Calculated properties

compound  space group  system  observed  theory  remark  result
rhombohedral Ca4MnO5  R-3m  temperature: 300, grain: 50  -  DFT-r2SCAN  -  four-phonon scattering fraction for heat-carrying modes at 300 K from the Boltzmann transport equation with r2SCAN 20.1 %; thermal-conductivity-weighted median phonon mean free path at 300 K from r2SCAN BTE calculations 5.7 nm; proportion of κ_lat remaining with grain-boundary scattering in 50 nm grains at 300 K (r²SCAN meta-GGA) 81.3 %
orthorhombic Li2CdSnS4  Pmn2_1  -  optical gap = 3.26 eV (diffuse-reflectance spectroscopy)  DFT-HSE06  -  theoretical VBM–CBM gap 3.09 eV
monoclinic strontium orthosilicate  -  temperature: 300  -  Boltzmann equation in PET-MAD, on a structure that the potential relaxed and DFT didn't  -  mean lattice thermal conductivity κ_L at 300 K (BTE, machine learning potential) 1.59 W/mK; maximum directional lattice thermal conductivity κ_lat at T = 300 K (BTE with MLIP force constants) 2.13 W/mK; lattice thermal conductivity along the least conductive direction at 300 K (BTE, machine-learned potential) 1.12 W/mK; ratio of κ_L along the most conductive direction to that along the least conductive at 300 K (Boltzmann transport, ML interatomic potential) 1.91; mean phonon thermal conductivity κ_ph at 300 K for isotopically pure material (Boltzmann transport, machine-learned force field) 1.60 W/mK; average fractional linewidth Γ/ω at T = 300 K from the phonon BTE with an ML potential 3.61 %
tetragonal Pd4Se  P-42_1c  -  -  linear response in r2SCAN  -  r2SCAN e-ph coupling parameter λ (incl. SOC correction, if any) 0.30
orthorhombic YPdZn  Pnma  -  -  DFT-r2SCAN  -  electrical resistivity of a square nanowire 8 nm wide at 300 K (r2SCAN, with any SOC correction) 25.2 uOhm cm; τ_Drude (300 K, r2SCAN, SOC-corrected where applicable) 10.6 fs; electrical resistivity due to phonon scattering at 77 K in the Ziman approximation, using r2SCAN with any correction for spin-orbit interaction 5.24 uOhm cm; r2SCAN plasma frequency 4.10 eV; relative increase in electron-phonon resistivity with temperature at 300 K in r²SCAN (spin-orbit correction included, if any) 0.349 % per K; resistivity anisotropy ρ_max/ρ_min (r2SCAN, with any spin-orbit correction) 3.56
half-Heusler ScAuSn  -  -  -  DFT-r2SCAN  -  e-ph coupling parameter for 0.05 doped holes per atom using the r²SCAN functional 0.112; logarithmic average phonon frequency ω_log at 0.05 holes per atom in r2SCAN 16.6 meV; r2SCAN-based critical temperature for superconductivity in anisotropic theory under p-type doping of 0.05 holes per atom 0.0 K; superconducting critical temperature T_c at a hole concentration of 0.05 per atom in r2SCAN 0.0 K
monoclinic strontium aluminate  -  -  -  a fit to the RPA's screening (on r2SCAN's bands)  -  inverse screening length μ 1.37 Å⁻¹
orthorhombic scandium monogermanide (ScGe)  Cmcm  -  -  DFT-r2SCAN  -  electrical resistivity of a square nanowire 8 nm wide at 300 K (r2SCAN, with any SOC correction) 16.9 uOhm cm; τ_Drude (300 K, r2SCAN, SOC-corrected where applicable) 14.2 fs; electrical resistivity due to phonon scattering at 77 K in the Ziman approximation, using r2SCAN with any correction for spin-orbit interaction 2.67 uOhm cm; unscreened free-carrier plasma energy (r2SCAN meta-GGA, any SOC correction included) 3.98 eV; relative increase in electron-phonon resistivity with temperature at 300 K in r²SCAN (spin-orbit correction included, if any) 0.377 % per K; maximum-to-minimum directional resistivity ratio 5.73
monoclinic Ba2PtIn3  Cm  -  -  DFT-r2SCAN  -  volumetric mass density 7.35 g/cm³
Ba  Im-3m  -  volume = 62.50 Å³/atom (5 K, diffraction)  r2SCAN+rVV10  -  average volume per atom 62.7 Å3/atom
rhombohedral YBi3Te6  R3m  -  -  HSE06+D3  -  net spin moment 0.00 μB per atom
trigonal SrGeTeO6  P312  (10-12) slab  -  DFT-r2SCAN  may be polar  surface formation energy 1.07 J/m^2
MgBeTe2  I-42d  -  -  DFT-HSE06  -  theoretical E_g (direct) 2.86 eV
monoclinic Sc5S6  C2/m  -  -  DFT-r2SCAN  -  enthalpy of formation -2.21 eV/atom
rhombohedral InSb2Te4  R-3m  -  -  the RPA on the volume (on r2SCAN's orbitals)  -  RPA equilibrium volume 31.30 Å3/atom
orthorhombic Tm2Te5  Cmcm  (010) slab  -  r2SCAN+rVV10  -  surface formation energy 0.19 J/m^2